| Formula | Space group | Method | Volume [Å³ per atom] | lab value |
|---|---|---|---|---|
| Cu2 Se3 Si1 | No. 9 | r²SCAN+D4 | 20.4 | - |
| Gd1 Ir1 O6 Sr2 | No. 12 | r2SCAN | 14.0 | - |
| Ge1 In1 O2 | No. 160 | r2SCAN | 15.5 | - |
| N4 Pb1 Sn1 Zn2 | No. 31 | HSE06 | 13.9 | - |
| Mn3 Ni1 O12 Y4 | No. 2 | r²SCAN+U | 11.1 | - |
| Cd1 Hg3 Te4 | No. 215 | r2SCAN | 35.4 | - |
| Na2 O4 W1 | No. 227 | r2SCAN | 13.4 | volume 13.59 Å³/atom (298 K, diffraction) |
| dmitryivanovite (CaAl₂O₄) | - | HSEsol | 12.2 | volume 12.73 Å³/atom (diffraction) |
| S2 Tl3 | No. 6 | r²SCAN+rVV10 | 29.1 | - |
| Ni3 Sb4 Zr3 | No. 220 | HSE06 | 18.5 | volume 18.60 Å³/atom (295 K, diffraction) |
| M'-TbTaO₄ | - | HSE06 | 12.4 | - |
| Al1 S1 Si1 | No. 166 | HSE06 | 23.1 | - |